Formula & Symmetry & System & lab value & Theory & Volume [A^3/atom] \\
\hline
Bi5Sb3 & R3m & at 4.5 GPa & - & PBE+rVV10L & 31.0 \\
barium fluoride (BaF$_2$) & P$\bar{6}$2m, #189 & - & BaF2 (Fm-3m): volume 19.86 Å³/atom (diffraction) & PET-OMAD-S (machine-learned potential) & 17.4 \\